Formula  Symmetry  System  Functional  Atomic volume [Å³ per atom]  expt.
Ni₃ZrO₅  P1̄, #2  -  r2SCAN+U  10.1  -
Fe₁₁O₁₆  Pm, #6  -  hybrid DFT (HSE06)  11.0  -
MnCoAsF  P2₁/c, #14  -  r2SCAN+rVV10  14.1  -
CuZr2O5  P-1  -  DFT (r2SCAN)  11.3  -
Hf₂TaFe₈Al  P4̄m2, #115  -  revTPSS  13.0  -
Ba₂GeSiP₄  Fddd, #70  -  DFT (r2SCAN)  25.9  -
Ti₁₀Cr₂Mn₅C₂  I4/mmm, #139  -  DFT (r2SCAN)  13.6  -
CoAlB  I4̄m2, #119  -  DFT (r2SCAN)  9.6  -
Li6Mn4TeF12  I-43m  -  r2SCAN+U  15.5  -
NaPb  R-3m  -  r2SCAN+rVV10  31.5  NaPb (I41/acd): volume = 31.04 Å³/atom (diffraction)
wurtzite InAs  -  -  r2SCAN+rVV10  28.1  InAs (F-43m): volume = 27.79 Å³/atom (diffraction)
LiScMn₃Si₈B₄₈  Pm, #6  -  DFT (r2SCAN)  9.2  -
CoZn  R3̄m, #166  -  DFT (r2SCAN)  12.1  -
Ba5Zr2P3  P4/mmm  -  DFT (r2SCAN)  38.0  -
HfGe  Cmcm, #63  spin-restricted  DFT (r2SCAN)  18.1  -
FePd₂Al₃  P4/mmm, #123  -  DFT (r2SCAN)  13.5  -
Sr2TeO5  C2/m  no spin  DFT (r2SCAN)  13.8  -
K2NaNi3O6  P-1  -  DFT (r2SCAN)  14.0  -
Sc₂MnAlBi  P2₁/m, #11  -  r2SCAN+rVV10  22.1  -
KSnNb₂N₅  Pna2₁, #33  spin-restricted  DFT (r2SCAN)  18.1  -
elpasolite Cs₂KEuF₆  -  -  r2SCAN+rVV10  21.1  -
HfP  Fm-3m  -  r2SCAN+rVV10  17.7  -
Na₂₆Al₂P₆Te₇  P3̄, #147  -  SCAN  27.1  -
U₃Si  I4/mmm, #139  -  DFT (r2SCAN)  19.0  U3Si (Pm-3m): volume = 20.52 Å³/atom (diffraction)